Computed values

r2SCAN run on Hf3Ta5 (P4/mmm) finished: density = 15.25 g/cm³, mean distance to the nearest neighbour = 2.880 Å, lattice constant a = 3.382 Å, lattice constant c = 13.71 Å, mean distance from the Hf site to its 8 nearest neighbours = 3.004 Å
EAM (force field) run on Ni2CuPtFe (Pm), Pm configuration, 43% heteroatomic pairs finished: volume = 11.9 Å³/atom
AM05 run on thorium disulfide (P4/nmm) finished: computed band gap = 0.41 eV
r2SCAN run on NiZnO2 (Pmmm) (remark: doubtful) finished: hole mass (harmonic mean over directions) = 1.050 m_e
PET-MAD-S 1.6 (machine-learned potential) run on B4NP2As (P3m1) finished: volume = 10.8 Å³/atom
r2SCAN run on ZnLiGe (P63/mmc) finished: bulk modulus = 56 GPa
HSE06 run on LiNbO3-type ZnGeO3 (R3c) finished: volume = 9.5 Å³/atom
SOGGA run on Al3FeMn2 (P4/mmm), (001) in-plane biaxial strain of +2%, no out-of-plane cell relaxation finished: density of states within about 0.4 eV of the Fermi level = 0.896 states/eV per atom, largest spin moment on one atom = 2.145 μB
r2SCAN run on TiCoCu (I4mm), at 5 GPa finished: computed band gap = 0.00 eV
PET-OMat-S (machine-learned potential) run on Ta3C (Cmcm) finished: bulk modulus = 235 GPa
vdW-DF2 run on Sn2PbTe3 (P-3m1) finished: lowest optical phonon at the zone centre (negative if imaginary) = -56.54 cm⁻¹
HSE06 run on KHSe (P21/m) (remark: doubtful: it relaxed to a cell whose proportions differ from the given one's by over 8%) finished: computed band gap = 3.68 eV
PBEsol run on Al4NP2As (Pm) finished: volume = 17.9 Å³/atom
TPSS run on Zn4CsAs3 (P4/mmm) finished: density of states within about 0.2 eV of the Fermi level = 0.066 states/eV per atom
PBEsol run on Tl3Lu (Pm-3m) finished: density = 13.05 g/cm³, mean distance to the nearest neighbour = 3.285 Å, lattice constant a = 4.646 Å, mean distance from the Lu site to its 12 nearest neighbours = 3.285 Å [measured: a = 4.653 Å (diffraction)]
PET-MAD-S 1.6+D3(BJ) (machine-learned potential) run on C12H4F4Cl2O2 (P-1) finished: shear modulus (Hill average) = 4.01 GPa, Young's modulus (Hill average) = 10.66 GPa, Poisson's ratio (Hill average) = 0.329